First-principles data

| formula | space group | system | method | remark | result | experiment |
|---|---|---|---|---|---|---|
| Ba4CaO5 | I4/m | on the lattice of Sr4CaO5 | DFT-r2SCAN | - | bulk modulus B0 126 GPa | - |
| trigonal B5In3N5P3 | P3m1 | - | r2SCAN+D3(BJ) | - | heat of formation 0.27 eV/atom | - |
| tetragonal AlCo4Pt4 | I4/mmm | - | DFT (LDA) | - | electronic density of states near the Fermi level (within about 0.2 eV) 1.081 states/eV per atom; spin polarisation of the electronic states near the Fermi level -47.10 %; G_VRH 106.9 GPa; VRH Young's modulus 278.5 GPa; single-crystal elastic constant C11 361.1 GPa; single-crystal elastic constant C12 129.6 GPa | - |
| hexagonal Gd2O3 | P-3m1 | +1.6% biaxial strain in the (11-20) plane, other dimensions held | DFT-PBEsol | - | me* 2.95 m_e | - |
| orthorhombic Al4CO4 | Cmc2_1 | -1% uniaxial strain along [100] | MACE-MPA-0 (machine-learned potential) | - | atomic volume 12.6 Å³ per atom | unstrained Al4CO4 (Cmc21): volume 12.46 Å³/atom (diffraction) |
| HfTiCu3 | P4mm | - | DFT-r2SCAN | doubtful: it includes the strain energy of another functional's geometry | heat of formation -0.13 eV/atom | - |
| monoclinic CHf4N3 | C2/c | - | optB88-vdW | - | theoretical band-gap energy 0.00 eV | - |
| hexagonal GaLaNi2 | P6_3/mmc | - | AM05+U | - | electronic density of states near the Fermi level (within about 0.2 eV) 0.739 states/eV per atom | - |
| Ca2ZrTiO6 | P4/mmm | - | DFT-PBEsol | - | heat of formation -3.18 eV/atom | - |
| PtRuGeSi | Pm | - | DFT-r2SCAN | - | average Ru-site bond length (10 nearest neighbors) 2.679 Å | - |
| rhombohedral GePb2Si | R3m | - | DFT-r2SCAN | - | atomic volume 30.8 Å³ per atom | - |
| rhombohedral S7Sn2Zn5 | R3m | - | DFT-PBEsol | doubtful: the gap is so narrow that the bands may be crossed or inverted | theoretical band-gap energy 0.06 eV | - |
| monoclinic Cd2PbSe4Zn | Cm | +1.6% biaxial strain in the (010) plane, other dimensions held | DFT-r2SCAN | - | theoretical band-gap energy 0.57 eV | - |
| orthorhombic AlC2Hf7N2 | Pmm2 | - | MACE-MPA-0 (machine-learned potential) | - | atomic volume 15.3 Å³ per atom | - |
| PbHg3SSe3 | P3m1 | -4.5% biaxial strain in the (0001) plane | vdW-DF | - | atomic volume 32.2 Å³ per atom | - |
| CdScRhPt | F-43m | - | DFT (LDA) | - | electronic density of states near the Fermi level (within about 0.2 eV) 0.549 states/eV per atom; average Fermi velocity 3.852 10⁵ m/s | - |